Crystal; Symmetry; System; Functional; Volume per atom [Å3/atom]; experiment
MoAg; Cmmm; +3% uniaxial strain along [100]; GGA-PBEsol; 15.8; -
NbMoS3; P2_1/m; -; SCAN; 17.3; -
rock-salt GeSe; Fm-3m; -; GGA-PBEsol; 21.5; GeSe (Pnma): volume 22.91 Å³/atom (diffraction)
VN; P6_3/mmc; -; LAK; 8.7; VN (Fm-3m): volume 8.79 Å³/atom (diffraction)
hexagonal CdSe; -; initial structure: wurtzite; Stillinger-Weber (force field); 27.7; volume 28.05 Å³/atom (diffraction)
HfOs2; P63/mmc; +1.5% uniaxial strain along [11-20]; r²SCAN; 16.6; -
Ti2S3Te; P3m1; -; PBE+D3(BJ); 20.0; -
YSc2In2N5; Imm2; +0.8% (001) biaxial strain; PET-MAD-S 1.6 (machine-learned potential); 12.6; -
TaNb3C2N2; R-3m; -1.6% biaxial strain in the (0001) plane; GGA-PBE; 10.8; -
Sn3Ge2C9; R3m; at 1 GPa; rev-vdW-DF2; 11.9; -
TaMo2N3; P-3m1; at a pressure of 9 GPa; r²SCAN; 10.1; -
MgFeGaO4; Ccc2; -; PBE+U; 13.5; -